Simulation summary

formula  space group  method  remark  average volume per atom [A^3/atom]  measured
NiZnAs2Te2  Pmn21  PET-OMat-S (machine-learned potential)  doubtful: it relaxed to a cell whose proportions differ from the given one's by over 8%  26.1  -
LiBaB3S6  Cc, no. 9  PBE+D3  -  22.0  volume = 22.00 Å³/atom (diffraction)
HfZr7C5N3  Cm, no. 8  PBEsol  -  12.3  -
YInZn2Si2N6  P1, no. 1  revPBE  -  12.7  -
Y2Ge2O7 (yttrium pyrogermanate)  C2/m, no. 12  PBEsol  -  14.0  Y2Ge2O7 (P41212): volume = 13.02 Å³/atom (diffraction)
ZnSiN2 (zinc silicon nitride)  P3m1, no. 156  r²SCAN+D3(BJ)-ATM  -  10.4  -
wurtzite SiGe  P63mc  GFN1-xTB (tight binding)  -  23.2  -
CdCl2  R-3m  LDA  -  23.1  volume = 24.94 Å³/atom (diffraction)